GeSiN₂O in Cm, -1.5% uniaxial strain parallel to [010] by GGA-PBE → lattice parameter a 5.702 Å, lattice constant b 9.030 Å, length of lattice vector c 5.044 Å, ρ_calc 3.702 g/cm3, mean nearest-neighbour (NN) spacing 1.717 Å, d_min(Si–first shell) 1.639 Å
VFeNiSi in I4̄m2, at 12 GPa by GGA-PBE → lattice parameter a 4.018 Å, length of lattice vector c 5.412 Å, ρ_calc 7.359 g/cm3, mean nearest-neighbour (NN) spacing 2.422 Å, d_min(V–first shell) 2.422 Å, largest V–ligand distance in the first coordination shell 2.841 Å
HgZn₂S₃ in P6₃mc by GGA-PBE → lattice parameter a 3.958 Å, length of lattice vector c 19.70 Å, ρ_calc 5.310 g/cm3, mean nearest-neighbour (NN) spacing 2.391 Å
Mo₃ReS₄Se₄ in P3m1, under biaxial strain of +2% in the (0001) plane by PBE+D3(BJ) → lattice parameter a 3.263 Å, length of lattice vector c 24.43 Å, ρ_calc 6.769 g/cm3, mean nearest-neighbour (NN) spacing 2.450 Å, d_min(S–first shell) 2.375 Å, largest S–ligand distance in the first coordination shell 2.420 Å
SiS2-type beryllium chloride, under biaxial strain of +1% in the (100) plane by r2SCAN+D3(BJ) (remark: doubtful) → lattice parameter a 5.142 Å; vs expt.: BeCl2 (Ibam): a = 5.285, b = 9.807, c = 5.227 Å (diffraction, on the paper's own axes)
MgNiFe4O8 in R3m, -0.8% biaxial strain in the (0001) plane by r²SCAN (remark: not the ground state) → lattice parameter a 5.924 Å, length of lattice vector c 14.61 Å, ρ_calc 4.875 g/cm3, mean nearest-neighbour (NN) spacing 1.949 Å, d_min(O–first shell) 1.904 Å, largest O–ligand distance in the first coordination shell 2.075 Å
ScTe₂Sb₃Se in R3m by GGA-PBE → lattice parameter a 4.250 Å, length of lattice vector c 39.51 Å, ρ_calc 5.998 g/cm3, mean nearest-neighbour (NN) spacing 2.948 Å, d_min(Sb–first shell) 2.860 Å, largest Sb–ligand distance in the first coordination shell 3.254 Å
ScIn₂N₃ in Cmc2₁, +0.5% uniaxial strain parallel to [001] by r²SCAN → lattice parameter a 10.61 Å, lattice constant b 6.120 Å, length of lattice vector c 5.642 Å, ρ_calc 5.741 g/cm3, mean nearest-neighbour (NN) spacing 2.124 Å, d_min(In–first shell) 2.164 Å